Computed values

crystal & space group & case & functional & remark & theoretical VBM–CBM gap [eV] & expt. \\
\hline
γ-silicon nitride & Fd-3m & under 4 GPa pressure & PBEsol0 & - & 5.48 & Si3N4 (c (cubic), Fd-3m) at ambient pressure: band gap 4.8 eV \\
CoAg & P63/mmc & without spin polarization & SCAN & - & 0.00 & - \\
Cd4Zn4S7Se & P3m1 & - & optB88-vdW & - & 1.03 & - \\
ZnSnAl4O8 & C2/m & +1.5% biaxial strain in the (001) plane & HSE06@PBE & - & 1.38 & - \\
ZrSSe & - & sheet & PBE & - & 0.73 & - \\
YSc2N3 & C2/m & under biaxial strain of +1.5% in the (001) plane & r2SCAN & - & 0.38 & - \\
CdFeO2 & P4/mmm & on the lattice of MgCdO2 & PBEsol & - & 0.00 & - \\
rock-salt BaS & Fm-3m & +1% uniaxial strain along [001] & PBE+D3 & - & 2.20 & unstrained BaS (rock salt, Fm-3m): band gap 3.8 eV \\
Ta2NbCN2 & P-6m2 & - & optB88-vdW & - & 0.00 & - \\
SnSi2 & Imm2 & - & PBEsol & - & 0.20 & - \\
MgZn2O3 & P3m1 & under biaxial strain of -1.5% in the (0001) plane & HSE06@PBE & - & 2.97 & MgZn2O3 (alloy, P63mc): band gap 3.99 eV (film, optical transmission) \\
zinc indium selenide & Aem2 & under biaxial strain of +1.2% in the (001) plane & PBEsol & - & 0.85 & unstrained ZnIn2Se4 (phase not stated): band gap 1.82 eV (one of three discrepant reported values) \\
SnSi11 & C222 & under biaxial strain of -0.8% in the (001) plane & GFN1-xTB (tight binding) & - & 0.00 & - \\
HfZr2NbO8 & Pmm2 & uniaxial [001] strain of -1.6% & PBE & - & 0.00 & - \\
Mg2ZnO3 & P-3m1 & -3.6% uniaxial strain along [0001], other dimensions held & PBE0 & - & 5.75 & - \\
GeSb2S4 & R-3m & under biaxial strain of +0.5% in the (0001) plane & r2SCAN & - & 0.00 & - \\
TaRu2Ag & Fm-3m & under 5 GPa pressure & LDA+SOC & - & 0.00 & - \\
MgCdSnGeO6 & R3 & lattice parameters set to MgZnSnGeO6 values & PBEsol & - & 2.33 & - \\
As2AlB3N6 & P3m1 & under 1 GPa pressure & PBEsol+D3(BJ) & - & 0.00 & - \\
Hg4Zn4S7Se & P3m1 & uniaxial [0001] strain of -1.5% & HSE06 & - & 1.12 & - \\
ordered Si0.5Ge2.5N4 & I-4 & under biaxial strain of +1% in the (001) plane & HSE06@PBE & - & 3.26 & - \\
HfTiSi2 & Pmc21 & +2.4% uniaxial strain along [100], other dimensions held & LDA (VWN) & - & 0.00 & - \\
ReFe3Ge8 & C222 & - & r2SCAN & - & 0.00 & - \\
CuAu-ordered Ga0.5Al0.5As & P-4m2 & - & B3LYP & - & 2.06 & - \\
ordered GeS0.5Se0.5 & R-3m & - & rSCAN & - & 0.00 & GeS0.5Se0.5 (alloy, Pnma): band gap 1.38 eV (polarised absorption and photoreflectance) \\
Hf2WGeO8 & P2 & - & revTPSS & - & 0.99 & - \\
ordered Cd0.5Zn0.5O & I41/amd & lattice parameters set to MgZnO2 values & optB88-vdW & - & 0.36 & - \\
ordered Al0.75In0.25 & I4/mmm & - & PBE+D3(BJ) & - & 0.00 & - \\
InSbCl3I3 & P3 & lattice parameters set to BiSbCl3I3 values & RPBE+D3 & - & 2.18 & - \\
Li2CoTiO4 & P1 & chemically ordered, Cm & HSE06 & - & 2.68 & - \\
silver sulphide & P21/m & - & PBE+D3 & doubtful: it relaxed to a cell whose proportions differ from the given one's by over 8% & 0.61 & Ag2S (P21/c): band gap 1.1 eV (approximate) \\
CaSrRu2O6 & Amm2 & - & SCAN & - & 0.00 & - \\